Simulation summary

GGA-PBE predicts that Co$_{2}$NiSi$_{6}$ in Immm (at 5 GPa) has a DOS within ~0.2 eV of E$_{F}$ of 0.212 states/eV per atom.

PW91 predicts that CuZnPb2O6 in R3 has a DOS within ~0.2 eV of E$_{F}$ of 0.603 states/eV per atom.

PET-MAD-S 1.6 (machine-learned potential) gives VTaSi$_{2}$ in Cmmm a ΔE$_{f}$ of -0.21 eV atom⁻¹.

PET-OMat-S+D3(BJ) (machine-learned potential) predicts that WZ InAs has an average volume per atom of 28.6 Å³ per atom. When InAs (F-43m) is measured, the volume is 27.79 Å³/atom (diffraction).

WC predicts that HfZrTiN$_{3}$ in P3m1 (+3% biaxial strain in the (0001) plane) has a DOS within ~0.2 eV of E$_{F}$ of 0.345 states/eV per atom.

GGA-PBEsol gives ordered AlSb$_{0.2}$As$_{0.8}$ in R3m a ρ of 3.827 g/cm^3, a mean NN distance of 2.477 angstrom, a cell length a of 4.085 angstrom, a c of 50.11 angstrom and a ⟨d$_{NN}$⟩ (Sb site, 4-fold coordination) of 2.601 angstrom.

AM05 gives InAlSb2 in Cm (on the lattice of InGaSb2) a DOS within ~0.2 eV of E$_{F}$ of 0.414 states/eV per atom.

GGA-PBEsol gives GeTaCSn in Pmm2 (at 4.5 GPa) a ρ of 8.641 g/cm^3, a mean NN distance of 2.215 angstrom and a ⟨d$_{NN}$⟩ (Ta site, 2-fold coordination) of 2.047 angstrom.

HSE06 gives TiGe$_{2}$O$_{6}$ in C222 a calculated band-gap energy of 5.92 eV.

WC gives SiGe in P63/mmc an average volume per atom of 18.1 Å³ per atom.

GGA-PBEsol gives ordered Sn$_{0.5}$Ge$_{0.5}$ in P6$_{3}$mc (-2.4% uniaxial strain along [0001]) a DOS within ~0.2 eV of E$_{F}$ of 0.045 states/eV per atom.

rigid-ion Morse (force field) predicts that BaSrTi$_{2}$O$_{6}$ in Cm (+1.6% biaxial strain in the (010) plane, other dimensions held) (remark: doubtful) has a ΔE vs. the undeformed cell of 7.633 meV atom⁻¹ and a half-trace of the in-plane stress tensor (compression negative) of 5.915 GPa.

PET-OMat-S (machine-learned potential) gives zircon-type GdVO$_{4}$ (+2% biaxial strain in the (110) plane, other dimensions held) a ΔE vs. the undeformed cell of 9.680 meV atom⁻¹ and a half-trace of the in-plane stress tensor (compression negative) of 5.246 GPa.

GGA-PBE gives monoclinic NaNiO$_{2}$ a Voigt–Reuss–Hill shear modulus of 63.74 GPa, an E$_{VRH}$ of 159.8 GPa, a maximum site-projected spin moment of 0.710 μ_B, a ν$_{H}$ of 0.253, a polycrystalline longitudinal sound velocity of 6.472 km/s and a S-wave velocity of the polycrystalline material of 3.720 km/s. In the lab, NaNiO2 (C2/m) shows an ordered moment of 1 μB (monoclinic Jahn-Teller distorted layered structure, powder, for Ni, neutron diffraction).

PW91 gives TmYAg$_{2}$ in Fm-3m (+1.5% biaxial strain in the (111) plane) a DOS within ~0.2 eV of E$_{F}$ of 3.539 states/eV per atom, an avg. Fermi velocity v$_{F}$ of 1.062 10⁵ m/s, a spin polarization around the Fermi energy of -81.20 % and a maximum site-projected spin moment of 1.276 μ_B.

HSE06 gives CrSb$_{2}$F$_{12}$ in P-1 a calculated band-gap energy of 2.10 eV.

TPSS gives TaNbSe5 in Pm a DOS within ~0.2 eV of E$_{F}$ of 0.606 states/eV per atom.

PBE+SOC gives a sheet of Sc2Se2Te (+1.2% biaxial strain in its plane) an EA of 4.56 eV.

rigid-ion Morse (force field) predicts that cubic SrTiO$_{3}$ in Pm-3m (+2% uniaxial strain along [001], other dimensions held) has a lowest zone-center optical phonon frequency (negative if imaginary) of 159.7 cm^-1.

GGA-PBE predicts that SnSi$_{5}$C$_{4}$Ge$_{2}$ in P3m1 (+1.5% biaxial strain in the (10-10) plane) (remark: doubtful) has a ΔE vs. the undeformed cell of 5.633 meV atom⁻¹.

PET-MAD-S 1.6 (machine-learned potential) gives Ti$_{4}$W$_{3}$IrSi$_{8}$ in Pm (+3% uniaxial strain along [010]) (remark: doubtful: it relaxed to a cell whose proportions differ from the given one's by over 8%) an average volume per atom of 14.3 Å³ per atom.

HSE06@PBE predicts that KSb$_{2}$ in C2/m has a calculated lowest direct band-gap energy E$_{dir}$ of 1.196 eV.

GGA-PBEsol gives RbCdBr$_{3}$ in Pm-3m (remark: without LO-TO splitting) a highest optical phonon frequency at Γ of 163 cm^-1.

PET-MAD-S 1.6 (machine-learned potential) predicts that CaIn2Si2 in P4mm (+1% biaxial strain in the (001) plane) has an average volume per atom of 28.6 Å³ per atom.

GGA-PBE gives Cu$_{4}$In$_{3}$GaO$_{8}$ in P2/m a calculated band-gap energy of 0.27 eV.

GGA-PBEsol predicts that SnGeTe2 in Cm (+1.2% shear strain between [001] and [010]) has a mean NN distance of 2.918 angstrom, a shortest Sn–neighbor distance in the first coordination shell of 3.042 angstrom and a longest Sn bond length in the first coordination shell of 3.239 angstrom.

MACE-MPA-0 (machine-learned potential) gives HfZrNb$_{2}$O$_{8}$ in Pmm2 (+1.5% biaxial strain in the (001) plane) an average volume per atom of 11.5 Å³ per atom.

GGA-PBEsol gives W6Mo in Fmmm (+1.5% uniaxial strain along [010], other dimensions held) a DOS within ~0.2 eV of E$_{F}$ of 0.475 states/eV per atom, a ΔE vs. the undeformed cell of 5.067 meV atom⁻¹ and a stress along the uniaxial loading direction (positive for tension) of 7.846 GPa.

MACE-MPA-0 (machine-learned potential) predicts that Pb$_{2}$ZrTiO$_{6}$ in Fm-3m has an average volume per atom of 13.6 Å³ per atom.

GGA-PBE gives NiSi$_{3}$P$_{4}$ in I-42m (at 4 GPa) a calculated band-gap energy of 0.31 eV.

GGA-PBEsol predicts that Hf$_{2}$Zr$_{2}$C$_{3}$N in R-3m has a ΔE$_{f}$ of -1.26 eV atom⁻¹.

WC gives InGaAlN$_{3}$ in P3m1 a calculated band-gap energy of 0.81 eV.